PBE+U gives orthorhombic gadolinium manganite a volume of 12.1 Å³ per atom. Measurements on GdMnO3 (Pnma) find a volume of 11.59 Å³/atom (diffraction).

r2SCAN+D4 gives BiAgAsI [R3m] a volume of 28.4 Å³ per atom.

DFT (PBEsol) predicts that ordered Cd0.5Zn0.5WO4 [P2] (+0.8% isotropic strain within the (100) plane) has a volume of 11.8 Å³ per atom.

PET-OMat-S (machine-learned potential) gives α-Zr [P63/mmc] (+1.5% biaxial strain in the (10-10) plane) a volume of 23.7 Å³ per atom. When unstrained Zr (P63/mmc) is measured, the volume is 23.28 Å³/atom (diffraction).

PET-MAD-S 1.6 (machine-learned potential) predicts that α-zinc sulphate (-3% isotropic strain within the (100) plane) has a volume of 11.0 Å³ per atom. Experiment gives unstrained ZnSO4 (Pnma) a volume of 11.48 Å³/atom (diffraction).

AM05 predicts that HfSnO4 [Cmmm] (-0.8% biaxial strain in the (100) plane) has a volume of 12.4 Å³ per atom.

SevenNet-l3i5 (machine-learned potential) predicts that Cu2Sc [I4/mmm] has a volume of 15.3 Å³ per atom.

DFT (PBE) predicts that Ba2TiSnO6 [Fm-3m] has a volume of 13.8 Å³ per atom.

DFT (r2SCAN) predicts that Nb3HfO8 [Immm] (3 GPa) has a volume of 11.8 Å³ per atom.

PET-MAD-S 1.6 (machine-learned potential) gives Au2CuSn3 [R-3c] (at 3 GPa) a volume of 20.9 Å³ per atom.

PBE+D3(BJ) gives GaS (gallium(II) sulfide) [P63mc] a volume of 21.5 Å³ per atom. In experiments on GaS (P63/mmc), the volume is 21.57 Å³/atom (diffraction).

DFT (LDA) predicts that hcp rhenium [P63/mmc] (5 GPa) has a volume of 14.2 Å³ per atom. In the lab, Re (P63/mmc) at ambient pressure shows a volume of 14.71 Å³/atom (diffraction).

LAK predicts that ordered Sn0.75Si0.25C [P-43m] has a volume of 14.8 Å³ per atom.

DFT (PBEsol) gives SnPbBa2O6 [P4/mmm] a volume of 15.0 Å³ per atom.

DFT (PBEsol) predicts that ordered AlAs0.75Sb0.25 [R3m] has a volume of 24.4 Å³ per atom.

PET-OMAD-S+D3(BJ) (machine-learned potential) gives MgCaS2 [R-3m] a volume of 19.0 Å³ per atom.